First-principles data

Task: estimate the LAK result for a sheet of B2CSe in R3m (1 layer) (remark: doubtful).
Answer: E_vac − E_CBM 2.86 eV

Q: What does DFT (PBEsol) give for Hf₂W₂N₅ in C2/m, no. 12?
A: The V/N is 11.2 Å³/atom.

Task: estimate the SevenNet-l3i5 (machine-learned potential) result for the (001) surface of TiNiGe in Pnma (14.1 Å film).
Answer: surface energy σ 1.84 J/m2

Q: What does SCAN give for NaZnH₃ in Pm3̄m, no. 221?
A: The density of states within about 0.4 eV of the Fermi energy is 0.052 states/eV per atom.

Task: estimate the revPBE result for the (10-11) surface of ilmenite CdTiO3 in R-3 (13.0 Å film).
Answer: E_vac − E_CBM 2.87 eV

Task: estimate the DFT (PBEsol) result for a (112̄0) slab of ordered In₀.₅Ga₀.₅N in R3̄m, no. 166 (7.8 Å thick layer).
Answer: E_vac − E_F 4.51 eV

Task: estimate the vdW-DF-cx result for a freestanding sheet of 2H-MoTe₂ in P6₃/mmc, no. 194 (1L nanosheet).
Answer: E_vac − E_CBM 3.91 eV
In experiments on MoTe2 (P63/mmc), the electron affinity is 4.14 eV (film, 5.6 nm, UPS valence edge combined with the Tauc gap).

Q: What does MACE-MPA-0 (machine-learned potential) give for a neutral Al-on-Mo antisite (next to 12 Al) in Mo2CuAl5 in P4/mmm (32-atom cell, from the pure elements)?
A: The energy of formation is 1.31 eV.